PET-OMat-S (machine-learned potential) gives Hf<sub>3</sub>Zr in Pmm2, orthorhombic ((010)-plane biaxial strain: +2.4%) a volume per atom of 23.4 Å³/atom.

GGA-PBEsol gives TiSiO<sub>4</sub> in F-43m, cubic (in the unit cell of ZrSiO<sub>4</sub>) a bulk modulus B of 66 GPa.

GGA-PBE gives PdSn<sub>4</sub> in Ccce, orthorhombic a ρ of 7.803 g cm⁻³, a mean NN distance of 2.827 Å, a lattice constant a of 6.539 Å, a lattice constant b of 11.71 Å, a unit-cell parameter c of 6.462 Å and an average nearest-neighbor distance at the 8-coordinate Pd site of 2.829 Å. Experimentally, it has a = 6.442, b = 11.445, c = 6.389 Å (on the paper's own axes).

EAM (force field) predicts that Fe<sub>2</sub>CoPt<sub>3</sub>Ni<sub>2</sub> in Pmm2, orthorhombic (under +6.75% shear between [001] and [010]) has an energy difference ΔE with respect to the unstrained lattice of 15.35 meV per atom and a shear stress of 6.034 GPa.

LDA (VWN) predicts that ScGa<sub>3</sub>C in Pm-3m, cubic has a calculated band gap of 0.00 eV.

HSE gives a 2D slab of W<sub>2</sub>Mo<sub>2</sub>S<sub>7</sub>Se a calculated minimum vertical band gap of 2.204 eV.

rev-vdW-DF2 predicts that Pb<sub>6</sub>S<sub>3</sub>SeTe<sub>2</sub> in C2/m, monoclinic (remark: doubtful) has an electron effective mass of 0.13 m₀.

PET-OMat-S (machine-learned potential) gives YScIr<sub>4</sub> in F-43m, cubic a volume per atom of 17.5 Å³/atom.